Simulation summary

1. Cs3Al3OSe5 (P-1): r²SCAN total magnetic moment per atom 0.00 μB per atom
2. In4C6Te5 (R3m): r2SCAN+rVV10 rigidity modulus 22 GPa, Young's modulus 58 GPa
3. LiMg8Cu8Sn4Ge4 (F-43m): r2SCAN+rVV10, for the best-conducting or the mean polarisation energy of the lowest-lying plasmon mode for the most conducting or the mean polarization 2.02 eV
4. mercury tantalum selenide (Hg2Ta3Se6) (P3m1), gap: HSE06, wavelength: 193, period: 100, width: 30, height: 150: r2SCAN+rVV10, with independent particles 193 nm refractive index (RI) of the film 1.89, thin-film extinction coefficient (k) at λ = 193 nm 2.03
5. SrAl2O(BO3)2 (P312): r²SCAN average volume per atom 13.9 Å³ per atom [observed: SrAl2O(BO3)2 (R32): volume 13.84 Å³/atom (diffraction)]
6. sodium aluminum telluride (NaAlTe2) (Ibam): r2SCAN+rVV10 average volume per atom 28.7 Å³ per atom
7. ordered BeGe0.5Si0.5N2 (Pc): HSE06 ΔE_f -1.00 eV atom⁻¹
8. ZnGa2SiAs4 (I-42m): HSE06 calculated direct band gap 1.68 eV
9. strontium gallium oxide (SrGa2O4) (Pnma), (010) slab: r²SCAN E_surf 1.23 J/m2
10. lutetium indium sulfide (LuInS2) (R-3m): r²SCAN calculated band gap E_g 0.97 eV
11. scandium bismuth sulfide (Sc2BiS) (R-3m): the Boltzmann equation for a metal (r2SCAN, scaled by Ziman's formula, with PBEsol's spin-orbit correction) phonon contribution to the resistivity at 77 K from Ziman's formula with the r2SCAN functional and any spin-orbit coupling (SOC) correction 8.59 μΩ cm
12. intermetallic Rh3GaPb2 (P6/mmm): r²SCAN ΔE_f -0.15 eV atom⁻¹
13. titanium tantalum oxide (TiTaO4) (I41md): r2SCAN+U, Reuss's bound at 300 K Reuss-averaged bulk modulus at room temperature from r2SCAN with a Hubbard U correction 220.2 GPa
14. ZnIn2HfN4 (Pmn21): a fit to the RPA's screening (on r2SCAN's bands) reciprocal screening length 1.37 Å⁻¹
15. HgGe3Si4As2 (P-3m1): G0W0@r2SCAN (with r2SCAN's spin-orbit coupling added) smallest direct bandgap in single-shot GW (G₀W₀) with spin–orbit effects 0.95 eV, calculated minimum direct gap minus fundamental gap from G0W0 with spin-orbit coupling 0.19 eV
16. bismuth oxide (Bi13O20) (P23): r²SCAN ρ_calc 9.17 g/cm^3, energy relative to competing phases 24 meV per atom, cohesive energy of the solid 3.87 eV atom⁻¹
17. ordered Cu2Hg0.2Zn0.8Ge0.8Si0.2Te4 (I-4): HSE06 ρ_calc 5.96 g/cm^3, energy relative to competing phases 5 meV per atom
18. SrMn(CO3)2 (P63/m): r2SCAN+U maximum atomic magnetic moment μ_max 4.29 μB, spontaneous magnetization 0.00 T, magnetic energy difference ΔE = E_other − E_FM (lowest-energy other order) -4 meV per magnetic atom
19. MnAl3Sb3Se (R3m): HSE06 average volume per atom 28.6 Å³ per atom
20. NaTaO2 (P-6m2), temperature: 300: Boltzmann equation in r2SCAN lattice thermal conductivity (κ_xx + κ_yy + κ_zz)/3 at room temperature in r2SCAN 40.4 W/(m·K), mean relative spectral width of the phonon modes at room temperature from Boltzmann transport theory at the r²SCAN level 1.00 %, fraction of the phonon thermal conductivity carried by interband tunneling at room temperature (r2SCAN BTE) 1.00 %
21. MgNi3B2 (P6222): r²SCAN ΔE_f -0.39 eV atom⁻¹
22. chalcopyrite ZnGeAs2 (I-42d): HSE06 calculated band gap E_g 1.02 eV [observed: band gap 1.15 eV]
23. intermetallic MoRe3Os4 (P-6m2): r²SCAN reflectivity at 58.4 nm (TDDFT) 47.1 %, reflectivity at 30.4 nm (TDDFT) 0.78 %, absorption length at 58.4 nm (TDDFT) 3.8 nm, absorption length at 30.4 nm (TDDFT) 19.0 nm
24. calcite-type TiBO3 (R-3c): r²SCAN maximum atomic magnetic moment μ_max 0.74 μB, spontaneous magnetization 0.25 T, magnetic energy difference ΔE = E_other − E_FM (lowest-energy other order) 3 meV per magnetic atom